{"compound": "rhombohedral GaZn2Ge", "space_group": "R3m", "method": "PET-OMat-S (machine-learned potential)", "second-order elastic constant C11 [GPa]": 67.57, "second-order elastic constant C12 [GPa]": 54.98, "second-order elastic constant C13 [GPa]": 46.49, "second-order elastic constant C33 [GPa]": 60.14, "second-order elastic constant C44 [GPa]": 4.73}
{"compound": "tetragonal SrMoO4", "system": "(100)-plane biaxial strain: +3%", "method": "DFT-PBEsol", "remark": "without LO-TO splitting", "top zone-centre optical mode [cm-1]": 883, "experiment": "unstrained SrMoO4 (I41/a): highest zone-centre phonon 888 cm⁻¹ (spontaneous Raman)"}
{"compound": "orthorhombic Pb2OFBr", "space_group": "Cmme", "method": "SevenNet-0+D3(BJ) (machine-learned potential)", "largest normal-mode wavenumber at the simulation cell's Brillouin-zone center [cm-1]": 420.4}
{"compound": "tetragonal Ba2GaO3Cl", "space_group": "P4/nmm", "method": "DFT-HSE06", "computed direct band gap [eV]": 3.741}
{"compound": "NaPt2Se3", "space_group": "R-3m", "method": "DFT-PBEsol", "remark": "without LO-TO splitting", "top zone-centre optical mode [cm-1]": 230}
{"compound": "Ag2PS3", "space_group": "Imm2", "system": "on the lattice of Ag2AsS3", "method": "DFT-PBEsol", "avg. NN distance r_NN [Å]": 2.288, "mean distance d_avg of the 4 nearest atoms from the P site [Å]": 2.231}
{"compound": "SrMgC2O6", "space_group": "R-3", "system": "+2% biaxial strain in the (0001) plane, other dimensions held", "method": "r²SCAN+D3(BJ)", "static relative permittivity": 9.0}
{"compound": "TaRhRu", "space_group": "P63/mmc", "method": "DFT-HSE06", "E_form [eV/atom]": -0.53}
{"compound": "tetragonal Zr2TiCu", "space_group": "P4/mmm", "method": "DFT-r2SCAN", "bulk modulus [GPa]": 113}
{"compound": "tetragonal CaLa2Li3", "space_group": "P4/mmm", "method": "SevenNet-0 (machine-learned potential)", "frequency of the lowest Γ-point optical mode (negative values denote imaginary frequencies) [cm-1]": 52.10}
{"compound": "CdPbSn2S3Se", "space_group": "Pm", "method": "DFT-PBEsol", "volume [Å³/atom]": 24.2}
{"compound": "BaSr2ZrSn2O9", "space_group": "P3m1", "method": "MACE-MPA-0 (machine-learned potential)", "volume [Å³/atom]": 14.4}
{"compound": "Ru2Al3", "space_group": "I4/mmm", "method": "vdW-DF-C09", "computed energy gap [eV]": 0.00}
{"compound": "tetragonal CaWS4", "space_group": "I41/a", "method": "SevenNet-0+D3(BJ) (machine-learned potential)", "E_form [eV/atom]": -1.06}
{"compound": "orthorhombic ordered Hf0.75Zr0.25N", "space_group": "Pmmm", "method": "r²SCAN-L", "volume [Å³/atom]": 11.7}
{"compound": "tetragonal SrMg2InSn", "space_group": "I4mm", "method": "MS1", "E_form [eV/atom]": -0.43}
{"compound": "monoclinic Zr3S3Se2Te", "space_group": "Cm", "system": "(001)-plane biaxial strain: +1.5%", "method": "r²SCAN+D3(BJ)-ATM", "computed energy gap [eV]": 0.43}
{"compound": "orthorhombic AlNbO4", "space_group": "Cmmm", "system": "(100)-plane biaxial strain: -1%", "method": "MACE-MPA-0+D3(BJ) (machine-learned potential)", "energy difference ΔE with respect to the unstrained lattice [meV/atom]": 3.634, "mean in-plane stress σ_∥ (positive = tensile) [GPa]": -5.691}
{"compound": "trigonal La2Au", "space_group": "P-3m1", "system": "same cell size and shape as La2Ir", "method": "DFT-r2SCAN", "density of states within about 0.2 eV of the Fermi energy [states/eV per atom]": 1.475, "ħω_p (directional average) [eV]": 3.379, "ω_p ∥ c [eV]": 3.317, "ρλ figure of merit for basal-plane transport [10⁻¹⁶ Ω m²]": 14.62, "c-axis resistivity–mean free path product [10⁻¹⁶ Ω m²]": 14.72}
{"compound": "tetragonal AuMg2GaO4", "space_group": "I-42m", "method": "DFT-PBEsol", "E_form [eV/atom]": -1.82}
{"compound": "tetragonal Pb4CdSe5", "space_group": "I4/m", "method": "DFT-HSE06", "E_form [eV/atom]": -0.60}
{"compound": "monoclinic AuTlI3Br", "space_group": "Cc", "method": "rVV10", "shear sound speed (polycrystalline) [km/s]": 0.945, "Debye characteristic temperature from elastic data [K]": 93.89}
{"compound": "trigonal RbZnLuBr6", "space_group": "P312", "method": "PBEsol+D3(BJ)", "volume [Å³/atom]": 32.3}
{"compound": "monoclinic Ti2S3", "space_group": "C2/m", "method": "DFT-PBEsol", "E_form [eV/atom]": -1.52}
{"compound": "orthorhombic Ni5AuAg2", "space_group": "Fmm2", "method": "AM05", "remark": "doubtful: it includes the strain energy of another functional's geometry", "E_form [eV/atom]": 0.20}
{"compound": "trigonal Mg5ZnS2Te4", "space_group": "P3m1", "system": "(0001)-plane biaxial strain: +1.2%", "method": "DFT-r2SCAN", "frequency of the lowest Γ-point optical mode (negative values denote imaginary frequencies) [cm-1]": 25.45}
{"compound": "monoclinic LaAlTe2", "space_group": "Pm", "system": "uniaxial strain ∥ [001]: -3.6%", "method": "r²SCAN+SOC", "volume [Å³/atom]": 29.3}
{"compound": "orthorhombic B4P3N", "space_group": "Imm2", "system": "(010)-plane biaxial strain: +2%", "method": "DFT (LDA)", "energy difference ΔE with respect to the unstrained lattice [meV/atom]": 20.26, "mean in-plane stress σ_∥ (positive = tensile) [GPa]": 11.20}
{"compound": "SnSi5", "space_group": "I-4m2", "system": "+3% uniaxial strain along [001]", "method": "DFT (LDA)", "computed energy gap [eV]": 0.15}
{"compound": "orthorhombic Sr2Cu2Ag", "space_group": "Immm", "method": "DFT-r2SCAN", "λ_e-ph": 0.417, "electronic mean free path ℓ at 300 K [nm]": 7.183}
{"compound": "HfRh6Ga", "space_group": "P4/mmm", "method": "DFT-r2SCAN", "cell parameter a [Å]": 5.483, "lattice parameter c [Å]": 3.841, "theoretical density [g/cm³]": 12.45, "avg. NN distance r_NN [Å]": 2.691}
{"compound": "hexagonal Hf3AuAl3Si2", "space_group": "P-62m", "method": "DFT-r2SCAN", "computed energy gap [eV]": 0.00}